Calculated properties

C5H11KO8S [P21] by r2SCAN+rVV10 and r2SCAN -> frequency of the most intense Raman mode 3026 cm^-1, strongest Raman peak area as % of total spectral area 8, Raman efficiency dS/dΩ of the most intense line 35 ×10⁻⁹ per cm per sr, total Raman scattering efficiency S 440 ×10⁻⁹ per cm per sr, orientationally averaged clamped-ion permittivity 2.52
La3AsS6 [Cmc21] by r2SCAN+rVV10 and r2SCAN -> frequency of the most intense Raman mode 195 cm^-1, strongest Raman peak area as % of total spectral area 18, Raman efficiency dS/dΩ of the most intense line 1600 ×10⁻⁹ per cm per sr, total Raman scattering efficiency S 8800 ×10⁻⁹ per cm per sr, orientationally averaged clamped-ion permittivity 6.13
H-type lanthanum disilicate [P-1] by DFT-r2SCAN -> frequency of the most intense Raman mode 335 cm^-1, strongest Raman peak area as % of total spectral area 8, Raman efficiency dS/dΩ of the most intense line 21 ×10⁻⁹ per cm per sr, total Raman scattering efficiency S 270 ×10⁻⁹ per cm per sr, orientationally averaged clamped-ion permittivity 3.46
indium zirconium fluoride In3ZrF7 [P1] by r2SCAN+rVV10 and r2SCAN -> frequency of the most intense Raman mode 53 cm^-1, strongest Raman peak area as % of total spectral area 30, Raman efficiency dS/dΩ of the most intense line 660 ×10⁻⁹ per cm per sr, total Raman scattering efficiency S 2200 ×10⁻⁹ per cm per sr, orientationally averaged clamped-ion permittivity 4.08
hexagonal gallium sesquisulfide by DFT-r2SCAN -> frequency of the most intense Raman mode 227 cm^-1, strongest Raman peak area as % of total spectral area 45, Raman efficiency dS/dΩ of the most intense line 1000 ×10⁻⁹ per cm per sr, total Raman scattering efficiency S 2200 ×10⁻⁹ per cm per sr, orientationally averaged clamped-ion permittivity 5.46; vs observed: Ga2S3 (γ, F-43m): electronic permittivity = 5.8 (298 K, infrared reflectivity)
lithium aluminum selenide (LiAlSe2) [Pna21] by DFT-r2SCAN -> frequency of the most intense Raman mode 165 cm^-1, strongest Raman peak area as % of total spectral area 49, Raman efficiency dS/dΩ of the most intense line 300 ×10⁻⁹ per cm per sr, total Raman scattering efficiency S 610 ×10⁻⁹ per cm per sr, orientationally averaged clamped-ion permittivity 4.55
MgSr2BaSi2O8 [P-3m1] by DFT-r2SCAN -> frequency of the most intense Raman mode 884 cm^-1, strongest Raman peak area as % of total spectral area 54, Raman efficiency dS/dΩ of the most intense line 37 ×10⁻⁹ per cm per sr, total Raman scattering efficiency S 69 ×10⁻⁹ per cm per sr, orientationally averaged clamped-ion permittivity 3.14
titania-II by DFT-r2SCAN -> frequency of the most intense Raman mode 177 cm^-1, strongest Raman peak area as % of total spectral area 19, Raman efficiency dS/dΩ of the most intense line 1200 ×10⁻⁹ per cm per sr, total Raman scattering efficiency S 6200 ×10⁻⁹ per cm per sr, orientationally averaged clamped-ion permittivity 6.69; vs observed: TiO2 (rutile, P42/mnm): electronic permittivity = 7.37 (weighted mean over directions)
bismuth iridium telluride BiIrTe [P213] by DFT-r2SCAN -> frequency of the most intense Raman mode 158 cm^-1, strongest Raman peak area as % of total spectral area 77, Raman efficiency dS/dΩ of the most intense line 54000 ×10⁻⁹ per cm per sr, total Raman scattering efficiency S 70000 ×10⁻⁹ per cm per sr, orientationally averaged clamped-ion permittivity 23.36
BaSb2Xe5F22 [Fmmm] by DFT-r2SCAN -> frequency of the most intense Raman mode 57 cm^-1, strongest Raman peak area as % of total spectral area 15, Raman efficiency dS/dΩ of the most intense line 81 ×10⁻⁹ per cm per sr, total Raman scattering efficiency S 530 ×10⁻⁹ per cm per sr, orientationally averaged clamped-ion permittivity 2.25
CaMg2Al2N4 [Cm] by DFT-r2SCAN -> frequency of the most intense Raman mode 203 cm^-1, strongest Raman peak area as % of total spectral area 20, Raman efficiency dS/dΩ of the most intense line 88 ×10⁻⁹ per cm per sr, total Raman scattering efficiency S 440 ×10⁻⁹ per cm per sr, orientationally averaged clamped-ion permittivity 4.76
thenardite-type cadmium orthosilicate by DFT-r2SCAN -> frequency of the most intense Raman mode 849 cm^-1, strongest Raman peak area as % of total spectral area 26, Raman efficiency dS/dΩ of the most intense line 44 ×10⁻⁹ per cm per sr, total Raman scattering efficiency S 170 ×10⁻⁹ per cm per sr, orientationally averaged clamped-ion permittivity 3.67
Cu2O [Pn-3m] by DFT-r2SCAN -> frequency of the most intense Raman mode 526 cm^-1, strongest Raman peak area as % of total spectral area 100, Raman efficiency dS/dΩ of the most intense line 15 ×10⁻⁹ per cm per sr, total Raman scattering efficiency S 15 ×10⁻⁹ per cm per sr, orientationally averaged clamped-ion permittivity 8.31; vs observed: electronic permittivity = 6.25
GeO [P212121] by DFT-r2SCAN -> frequency of the most intense Raman mode 254 cm^-1, strongest Raman peak area as % of total spectral area 24, Raman efficiency dS/dΩ of the most intense line 4100 ×10⁻⁹ per cm per sr, total Raman scattering efficiency S 17000 ×10⁻⁹ per cm per sr, orientationally averaged clamped-ion permittivity 6.38
aluminum orthovanadate (AlVO4) [I-4] by DFT-r2SCAN -> frequency of the most intense Raman mode 1043 cm^-1, strongest Raman peak area as % of total spectral area 43, Raman efficiency dS/dΩ of the most intense line 130 ×10⁻⁹ per cm per sr, total Raman scattering efficiency S 290 ×10⁻⁹ per cm per sr, orientationally averaged clamped-ion permittivity 2.47
lecontite (NH4NaSO4·2H2O) by r2SCAN+rVV10 and r2SCAN -> frequency of the most intense Raman mode 977 cm^-1, strongest Raman peak area as % of total spectral area 14, Raman efficiency dS/dΩ of the most intense line 37 ×10⁻⁹ per cm per sr, total Raman scattering efficiency S 270 ×10⁻⁹ per cm per sr, orientationally averaged clamped-ion permittivity 2.16
cadmium beryllium sulfide CdBeS2 [Pmc21] by DFT-r2SCAN -> frequency of the most intense Raman mode 294 cm^-1, strongest Raman peak area as % of total spectral area 28, Raman efficiency dS/dΩ of the most intense line 270 ×10⁻⁹ per cm per sr, total Raman scattering efficiency S 980 ×10⁻⁹ per cm per sr, orientationally averaged clamped-ion permittivity 5.31
Se2O2F2 [C2] by r2SCAN+rVV10 and r2SCAN -> frequency of the most intense Raman mode 250 cm^-1, strongest Raman peak area as % of total spectral area 26, Raman efficiency dS/dΩ of the most intense line 1900 ×10⁻⁹ per cm per sr, total Raman scattering efficiency S 7200 ×10⁻⁹ per cm per sr, orientationally averaged clamped-ion permittivity 4.05
silicon pyrophosphate (SiP2O7) [P63/m] by DFT-r2SCAN -> frequency of the most intense Raman mode 330 cm^-1, strongest Raman peak area as % of total spectral area 37, Raman efficiency dS/dΩ of the most intense line 39 ×10⁻⁹ per cm per sr, total Raman scattering efficiency S 110 ×10⁻⁹ per cm per sr, orientationally averaged clamped-ion permittivity 2.51
MgCa2BaSi2O8 [P-3] by DFT-r2SCAN -> frequency of the most intense Raman mode 876 cm^-1, strongest Raman peak area as % of total spectral area 42, Raman efficiency dS/dΩ of the most intense line 35 ×10⁻⁹ per cm per sr, total Raman scattering efficiency S 83 ×10⁻⁹ per cm per sr, orientationally averaged clamped-ion permittivity 3.14
barium calcium yttrium oxide BaCa2Y6O12 [P-6] by DFT-r2SCAN -> frequency of the most intense Raman mode 165 cm^-1, strongest Raman peak area as % of total spectral area 21, Raman efficiency dS/dΩ of the most intense line 53 ×10⁻⁹ per cm per sr, total Raman scattering efficiency S 250 ×10⁻⁹ per cm per sr, orientationally averaged clamped-ion permittivity 3.92
sodium palladium sulfide Na2PdS2 [Cmc21] by DFT-r2SCAN -> frequency of the most intense Raman mode 330 cm^-1, strongest Raman peak area as % of total spectral area 18, Raman efficiency dS/dΩ of the most intense line 710 ×10⁻⁹ per cm per sr, total Raman scattering efficiency S 3900 ×10⁻⁹ per cm per sr, orientationally averaged clamped-ion permittivity 6.08
yttrium scandium oxide Y3ScO6 [Ia-3] by DFT-r2SCAN -> frequency of the most intense Raman mode 381 cm^-1, strongest Raman peak area as % of total spectral area 38, Raman efficiency dS/dΩ of the most intense line 100 ×10⁻⁹ per cm per sr, total Raman scattering efficiency S 270 ×10⁻⁹ per cm per sr, orientationally averaged clamped-ion permittivity 3.89
Ta2Ir2GaSb [I-42d] by DFT-r2SCAN -> frequency of the most intense Raman mode 168 cm^-1, strongest Raman peak area as % of total spectral area 55, Raman efficiency dS/dΩ of the most intense line 5000 ×10⁻⁹ per cm per sr, total Raman scattering efficiency S 9000 ×10⁻⁹ per cm per sr, orientationally averaged clamped-ion permittivity 16.89
magnesium zinc oxide MgZn2O3 [Cc] by DFT-r2SCAN -> frequency of the most intense Raman mode 160 cm^-1, strongest Raman peak area as % of total spectral area 12, Raman efficiency dS/dΩ of the most intense line 3.7 ×10⁻⁹ per cm per sr, total Raman scattering efficiency S 32 ×10⁻⁹ per cm per sr, orientationally averaged clamped-ion permittivity 3.69
AlPO4 [P21] by DFT-r2SCAN -> frequency of the most intense Raman mode 261 cm^-1, strongest Raman peak area as % of total spectral area 29, Raman efficiency dS/dΩ of the most intense line 17 ×10⁻⁹ per cm per sr, total Raman scattering efficiency S 57 ×10⁻⁹ per cm per sr, orientationally averaged clamped-ion permittivity 2.09; vs observed: AlPO4 (P3221): electronic permittivity = 2.32 (in the basal plane, optical value quoted from Weber's handbook)
pentacalcium trialuminate (Ca5Al6O14) [Cmc21] by DFT-r2SCAN -> frequency of the most intense Raman mode 603 cm^-1, strongest Raman peak area as % of total spectral area 17, Raman efficiency dS/dΩ of the most intense line 13 ×10⁻⁹ per cm per sr, total Raman scattering efficiency S 77 ×10⁻⁹ per cm per sr, orientationally averaged clamped-ion permittivity 2.92
niobium dioxyfluoride (NbO2F) [Ima2] by DFT-r2SCAN -> frequency of the most intense Raman mode 202 cm^-1, strongest Raman peak area as % of total spectral area 29, Raman efficiency dS/dΩ of the most intense line 2200 ×10⁻⁹ per cm per sr, total Raman scattering efficiency S 7800 ×10⁻⁹ per cm per sr, orientationally averaged clamped-ion permittivity 4.23
PtGeS [Pca21] by DFT-r2SCAN -> frequency of the most intense Raman mode 231 cm^-1, strongest Raman peak area as % of total spectral area 9, Raman efficiency dS/dΩ of the most intense line 800 ×10⁻⁹ per cm per sr, total Raman scattering efficiency S 8500 ×10⁻⁹ per cm per sr, orientationally averaged clamped-ion permittivity 15.80
La4SiO8 [Pnma] by DFT-r2SCAN -> frequency of the most intense Raman mode 291 cm^-1, strongest Raman peak area as % of total spectral area 10, Raman efficiency dS/dΩ of the most intense line 45 ×10⁻⁹ per cm per sr, total Raman scattering efficiency S 460 ×10⁻⁹ per cm per sr, orientationally averaged clamped-ion permittivity 3.91
full-Heusler InZrNi2 by DFT-r2SCAN -> frequency of the most intense Raman mode 89 cm^-1
Ga2CaSb2O7 [R32] by DFT-r2SCAN -> frequency of the most intense Raman mode 603 cm^-1, strongest Raman peak area as % of total spectral area 24, Raman efficiency dS/dΩ of the most intense line 150 ×10⁻⁹ per cm per sr, total Raman scattering efficiency S 620 ×10⁻⁹ per cm per sr, orientationally averaged clamped-ion permittivity 3.59